gallium orthoarsenate in Cmmm, #65 by r²SCAN => shear modulus 126 GPa, elastic modulus 317 GPa
Ca4SnS5 in I4/mmm, #139 by HSE => theoretical Eg (direct) 0.71 eV
BaSrAlTaO6 in F-43m, #216 by r²SCAN => shear modulus 113 GPa, elastic modulus 281 GPa
lutetium disilicide in I4/mmm, #139, (110) surface by r²SCAN => r²SCAN adsorption energy E_ads of molecularly adsorbed NH3 -1.13 eV
NaGdGeO4 in Pnma by PBE0 (remark: the magnetic order is undecided) => magnetic moment 0.00 μ_B/atom; vs experiment: saturation moment per atom 1.01 μB (polycrystal, in a saturating field, 0.4 K, saturation magnetisation in fields up to 7 T)
Li2TiN2 in P-3m1, #164 by the study of doping limits (r2SCAN, against HSE06's band edges) => E_CBM − E_pin for n-type doping 0.38 eV, p-type doping limit above the VBM 0.74 eV, minimum of the electron and hole doping limits 0.38 eV
Ba2Y2O5 in Ima2, #46 by r²SCAN => bulk modulus B0 90 GPa
Mn7GeN2 in P4/mmm, #123 by r²SCAN => bulk modulus B0 108 GPa
Mo4N3 in C2/m, #12 by r²SCAN => atomic volume 10.8 Å^3/atom
KLiMgSe2 in I-4m2, #119 by HSE => theoretical Eg (direct) 3.60 eV, theoretical band gap with SOC 3.31 eV, crystallographic density Dx 2.99 g/cm3, decomposition energy (negative if stable) -15 meV per atom
Ag3InGa2Se6 in I-4, #82, (110) surface by r²SCAN => r²SCAN adsorption energy E_ads of molecularly adsorbed CH4 -0.12 eV
Cs2KSb2Br9 in P-3m1, #164 by HSE => theoretical energy band gap 2.37 eV